Calculated properties

Sc4RhCo2Zn intermetallic (space group #166)
functional: PET-OMat-S (machine-learned potential)
V/N: 16.5 Å^3/atom

Hg4Zn2S3Te3 (space group #156), under 6 GPa pressure
functional: PET-MAD-S 1.6 (machine-learned potential)
V/N: 25.7 Å^3/atom

V8Zn intermetallic (space group #139), +0.5% uniaxial strain parallel to [100]
functional: r²SCAN
V/N: 13.4 Å^3/atom

LuOF (space group R-3m)
functional: HSE
V/N: 12.5 Å^3/atom

ordered Al2Se2Te0.5S0.5 (space group #25), under biaxial strain of +1.5% in the (100) plane
functional: GGA-PBEsol
V/N: 28.1 Å^3/atom

C14H10N2 (space group P21/c), at 1 GPa
functional: rVV10
V/N: 8.5 Å^3/atom
experiment: C14H10N2 (P21/c) at ambient pressure: volume 9.51 Å³/atom (296 K, diffraction)

CoCuAl2 intermetallic (space group #139), +2% uniaxial strain parallel to [110]
functional: TM
V/N: 12.0 Å^3/atom

thallium manganese tin telluride Tl2MnSnTe4 (space group #121), under biaxial strain of +2% in the (001) plane
functional: r²SCAN
V/N: 34.3 Å^3/atom
experiment: unstrained Tl2MnSnTe4 (I-42m): volume 31.72 Å³/atom (175 K, diffraction)